Computed values

tetragonal ScGaN2 (P4/mmm) was studied in PBEsol, where its mean atomic volume equals 10.5 Å³/atom.

ZrVN2 (P4/mmm) was studied in r2SCAN, where its N(E) within ~0.2 eV of E_F equals 0.410 states/eV per atom and its average Fermi velocity equals 4.362 10⁵ m/s.

trigonal TiMoC (P3m1) was studied in TPSS, where its N(E) within ~0.2 eV of E_F equals 0.564 states/eV per atom and its average Fermi velocity equals 2.061 10⁵ m/s.

monoclinic antimony sulphoiodide (SbSI) (P21/m) (-0.5% uniaxial strain along [100]) was studied in rev-vdW-DF2, where its mean atomic volume equals 33.5 Å³/atom. Measurements on unstrained SbSI (Pnma) find a volume of 29.49 Å³/atom (diffraction).

Within PBEsol, a sheet of TaReS4 is found to have a nearest-neighbor distance averaged over all atoms of 2.393 Å, a thickness t measured between outermost atomic centres of 3.183 Å, a lattice parameter along the a axis of 3.171 Å, a lattice constant b of 5.489 Å and a mean bond length between the Re site and its 6 nearest neighbours of 2.388 Å.

Within LDA, trigonal WMoS3Se (P3m1) is found to have a mean atomic volume of 17.7 Å³/atom.

Within MACE-MPA-0 (machine-learned potential), orthorhombic HfZrTi2O8 (Pmm2) (+3% shear strain between [001] and [010]) is found to have an E_strain of 0.806 meV per atom and a stress in shear of 0.786 GPa.

Within PBEsol, tetragonal RuNbN2 (P4/mmm) (on the lattice of TaNbN2) is found to have a theoretical energy gap of 0.00 eV.

Within PBE, H2NiSO5 (C2/c) (-1% uniaxial strain along [001]) is found to have a magnetization M of 0.22 μB/atom.

monoclinic BiVSe4 (Cm) was studied in r²SCAN+rVV10 (remark: doubtful: it includes the strain energy of another functional's geometry), where its ΔE_f equals -0.36 eV/atom.

cubic tungsten(VI) sulfide (WS3) (Pm-3m) (+1.2% biaxial strain in the (111) plane) was studied in rev-vdW-DF2 (remark: without LO-TO splitting), where its highest Γ-point phonon frequency equals 371 cm⁻¹.

A two-dimensional crystal of SnPtTe4 (+2.4% biaxial strain in its plane) was studied in HSE03, where its theoretical E_g (direct) equals 0.840 eV.

trigonal BiInGa2O6 (P-3m1) was studied in PBEsol, where its mean atomic volume equals 12.5 Å³/atom.

Within LDA, TaNbN (P3m1) is found to have a mean atomic volume of 13.1 Å³/atom.

orthorhombic Co3Pd2Ge2Si3 (Cmmm) was studied in AM05 (remark: doubtful: it includes the strain energy of another functional's geometry), where its ΔE_f equals -0.32 eV/atom.

orthorhombic TaNbSb2 (Imm2) was studied in PBEsol, where its mean atomic volume equals 20.7 Å³/atom.